Simulation summary

When Al (Fm-3m) is measured, the volume is 16.41 Å³/atom (diffraction).
Task: estimate the HSE06 result for aluminum [P6/mmm].
Answer: volume 16.9 Å³/atom

Task: estimate the r²SCAN result for PbVO2 [R-3m] (uniaxially strained by +2% along [11-20], zero transverse strain).
Answer: largest spin moment on one atom 1.588 μB

Task: estimate the HISS result for ordered Sn0.4Si0.6 [Imm2] (pressure: 6 GPa) (remark: doubtful).
Answer: calculated band gap 0.22 eV

Q: What does PET-OMat-S (machine-learned potential) give for Ni2CoCa2 [C2/m] (remark: not the ground state)?
A: The volume is 18.3 Å³/atom.

Q: What does GFN1-xTB (tight binding) give for Al2GaPAs2 [I-4m2] (-2% [001] uniaxial strain)?
A: The volume is 22.0 Å³/atom.

Task: estimate the GGA-PBEsol result for Sn3MgO4 [Cmcm].
Answer: density of states within about 0.4 eV of the Fermi level 0.164 states/eV per atom

Task: estimate the PET-OMat-S (machine-learned potential) result for SiO2 [Ibam] (-3.6% biaxial strain in the (010) plane).
Answer: energy relative to the unstrained cell 9.430 meV/atom and mean in-plane stress, positive in tension -3.331 GPa

Q: What does GGA-PBEsol give for AlGa3As2Sb2 [R3m]?
A: The volume is 25.7 Å³/atom.

Task: estimate the HSE06 result for kotulskite (palladium monotelluride) (uniaxially strained by +2.4% along [1-100], zero transverse strain).
Answer: density of states within about 0.2 eV of the Fermi level 0.395 states/eV per atom, energy relative to the unstrained cell 4.788 meV/atom and uniaxial stress, positive in tension 2.951 GPa

Task: estimate the HSE06+D3(BJ) result for BiSbSTe2 [Cm] (-2% [010] uniaxial strain).
Answer: calculated smallest direct gap 0.856 eV

Q: What does LDA (VWN) give for Sn2O3 [R-3] (+2.4% biaxial strain in the (0001) plane)?
A: The calculated band gap is 2.31 eV.

Task: estimate the rVV10 result for PtTiS2Se2 [P-3m1] (pressure: 6 GPa).
Answer: volume 18.9 Å³/atom